Within PET-OMAD-S (machine-learned potential), triclinic Au4C6Se3S3 in P1 is found to have a bulk modulus of 26 GPa.
Within GFN1-xTB (tight binding), In2Ga3P5 in C2 is found to have a bulk modulus of 72 GPa.
Co4Al13 in Pnnm was studied in MACE-MPA-0 (machine-learned potential), where its bulk modulus equals 131 GPa.
Within PET-OMAD-S (machine-learned potential), rhombohedral BaSr3Pd2Au in R3m is found to have a bulk modulus of 31 GPa.
monoclinic Ta2RuSi2 in C2/m was studied in SevenNet-l3i5 (machine-learned potential), where its bulk modulus equals 213 GPa.
Within r2SCAN+rVV10, rocksalt germanium monoselenide is found to have a bulk modulus of 67 GPa. Experimentally, GeSe (Pnma) has a bulk modulus of 37.9 GPa.
Within PBEsol, orthorhombic Sr2CaGa2Ge2 in Immm is found to have a bulk modulus of 45 GPa.
Within PBEsol, triclinic Cu2HPS4 in P1 is found to have a bulk modulus of 52 GPa.